compound  symmetry  system  method  remark  result  experiment
monoclinic CuGaY  C2/m  -  DFT-r2SCAN  -  density 6.527 g/cm³; mean distance to the nearest neighbour 2.641 Å; lattice constant a 10.11 Å; lattice constant b 4.301 Å; lattice constant c 7.035 Å; β of the conventional cell 132.3 °  -
CuCo2CrO4  C2/m  +1.6% biaxial strain in the (001) plane  DFT-r2SCAN  doubtful: the run may have ended in a false, metastable or unconverged electronic or spin state  density of states within about 0.2 eV of the Fermi level 0.467 states/eV per atom; spin polarisation near the Fermi level 49.78 %; largest spin moment on one atom 2.096 μB  -
monoclinic AlPRb  C2/m  +1.6% uniaxial strain along [010], other dimensions held  PET-OMAD-S (machine-learned potential)  -  energy relative to the unstrained cell 1.292 meV/atom; uniaxial stress, positive in tension 1.032 GPa  -
cubic AgRh₇  Fm3̄m  +2.4% biaxial strain in the (001) plane, other dimensions held  HSEsol  -  density of states within about 0.2 eV of the Fermi level 0.913 states/eV per atom; energy relative to the unstrained cell 27.94 meV/atom; mean in-plane stress, positive in tension 12.88 GPa  -
trigonal PdAs₂O₆ (palladium metaarsenate)  P3̄1m  -0.5% biaxial strain in the (10-10) plane  DFT-r2SCAN  -  lattice constant c 4.629 Å; density 6.198 g/cm³; mean distance to the nearest neighbour 1.878 Å; shortest distance from Pd to its first shell of neighbours 2.206 Å; longest distance from Pd to its first shell of neighbours 2.220 Å; strain normal to the (10-10) plane 0.415 %  unstrained PdAs2O6 (P-31m): c = 4.656 Å (5 K, neutron powder diffraction)
orthorhombic Ga₅PRu₆  Immm  -  PET-OMat-S (machine-learned potential)  -  bulk modulus 202 GPa  -
orthorhombic C₈H₁₀  Pbca  -4.5% biaxial strain in the (100) plane, other dimensions held  r²SCAN+D3(BJ)  -  energy relative to the unstrained cell 3.242 meV/atom; mean in-plane stress, positive in tension -1.481 GPa  -
orthorhombic Al₆NbZr  Amm2  -  DFT-r2SCAN  -  density of states within about 0.4 eV of the Fermi level 0.483 states/eV per atom  -
orthorhombic Co₂Rh₃Ru₃  Pmm2  -  PET-OMat-S (machine-learned potential)  -  volume 13 Å³/atom  -
CuBiTe2  I-42d  -  DFT-HSE06  doubtful: it includes the strain energy of another functional's geometry  formation energy -0.1 eV/atom  CuBiTe2 (phase not stated): formation enthalpy = -61.3 kJ/mol (298 K, EMF)
triclinic CH₃F₂NOS  P1̄  at 0.5 GPa  HSE06+D3(BJ)  -  calculated band gap 6.8 eV  -
Al5PAs3Sb  Imm2  on the lattice of Ga5PAs3Sb  optB86b-vdW  doubtful  mean electron effective mass 0.36 m_e  -
hexagonal InPd₃Sn₂  P6/mmm  P6/mmm order with 60% unlike pairs  DFT-PBEsol  -  volume 20 Å³/atom  -
orthorhombic C₂Cl₄N₃P  Cmcm  -  DFT (LDA)  doubtful: it includes the strain energy of another functional's geometry  formation energy -0.4 eV/atom  -
monoclinic B₆Ta₅Zr  C2/m  -1% biaxial strain in the (001) plane  DFT-PBEsol  -  density of states within about 0.4 eV of the Fermi level 0.209 states/eV per atom; energy relative to the unstrained cell 3.855 meV/atom; mean in-plane stress, positive in tension -4.974 GPa  -
trigonal AgCu₅Ru₂  P3m1  +1.5% uniaxial strain along [0001]  vdW-DF-cx  -  calculated band gap 0.0 eV  -